Formula; Space group; System; Functional; Remark; Result; lab value
LiCaLaHf3O9; P3m1; -; HSE06@PBE; -; theoretical bandgap energy 5.73 eV; -
MnPd; C2/m; at 3 GPa; PET-OMat-S (machine-learned potential); doubtful: it relaxed to a cell whose proportions differ from the given one's by over 8%; atomic volume 14.7 Å³/atom; MnPd (P4/mmm) at ambient pressure: volume 14.84 Å³/atom (diffraction)
CdAuNd; P63/mmc; -; r2SCAN+D3(BJ); doubtful: it includes the strain energy of another functional's geometry; heat of formation -0.66 eV atom⁻¹; -
Zr2LaKO6; P4/mmm; -; GGA-PBEsol; -; atomic volume 13.9 Å³/atom; -
NbTaTiC3; P3m1; -; r²SCAN; -; density of states within about 0.2 eV of the Fermi energy 0.299 states/eV per atom; -
Ni5Lu; P6/mmm; -; LDA; -; "density of states within about 0.2 eV of the Fermi energy 1.281 states/eV per atom; maximum atom-resolved spin moment 0.000 Bohr magnetons"; -
Nb2Mo2S5Se3; -; sheet, +2% biaxial strain in its plane; LDA; -; density of states within about 0.2 eV of the Fermi energy 0.526 states/eV per atom; -
Sn3GeTe4; -; sheet; HSE06@PBE; doubtful; electron affinity χ 3.61 eV; -
Al2NP; P-3m1; -; GGA-PBEsol; -; atomic volume 11.6 Å³/atom; -
Ga3Te2S; P-3m1; P3m1 ordering, 17% unlike pairs; GGA-PBEsol; -; atomic volume 22.0 Å³/atom; -
GePb5C5Sn; Cm; +3% biaxial strain in the (001) plane, other dimensions held; GGA-PBEsol; -; "average distance from each atom to its closest neighbor 2.319 Å; smallest first-neighbour distance of germanium 2.594 Å; longest Ge bond length in the first coordination shell 2.674 Å"; -
KAsO2; Pbcm; biaxially strained by +2% in the (100) plane, cell otherwise fixed; MACE-MPA-0 (machine-learned potential); -; "energy difference ΔE with respect to the unstrained lattice 4.018 meV/atom; mean biaxial stress (tension positive) 1.571 GPa"; -
MoSe2; -; two-dimensional structure, uniaxially strained by +0.5% along a shortest lattice vector; GGA-PBE; -; "average distance from each atom to its closest neighbor 2.540 Å; thickness d from the bottommost to the topmost atom 3.335 Å; smallest first-neighbour distance of selenium 2.540 Å; longest Se bond length in the first coordination shell 2.544 Å; in-plane lateral strain -0.115 %"; -
Heusler Ni2MnGe; -; -1.5% uniaxial strain parallel to [001]; GGA-PBE; -; total magnetic moment per atom 0.95 Bohr magnetons per atom; -
Pb4S3Se; P2/c; -; RPBE; doubtful: it includes the strain energy of another functional's geometry; ΔE relative to the I4/mmm configuration -2.476 meV/atom; -
WMoS2Se2; P-6m2; -1% uniaxial strain along [1-100]; PET-OMat-S+D3(BJ) (machine-learned potential); -; atomic volume 18.5 Å³/atom; -